{"compound": "V3Se2", "space_group": "I4/mmm", "method": "DFT-HSE06", "remark": "doubtful: it includes the strain energy of another functional's geometry", "formation enthalpy [eV/atom]": -0.60}
{"compound": "MgLuCu2", "space_group": "Fm-3m", "method": "HISS", "remark": "without LO-TO splitting", "highest phonon wavenumber at q = 0 (without LO–TO splitting) [cm-1]": 232}
{"compound": "AgCNS", "space_group": "R3m", "method": "DD-RSH-CAM", "calculated VBM–CBM gap [eV]": 4.83, "experiment": "AgCNS (C2/c): band gap = 3.4 eV (powder, nanostructure, diffuse reflectance)"}
{"compound": "VPd", "space_group": "P4/mmm", "method": "WC", "DOS within ~0.2 eV of E_F [states/eV per atom]": 0.929, "mean Fermi speed [10⁵ m/s]": 3.856}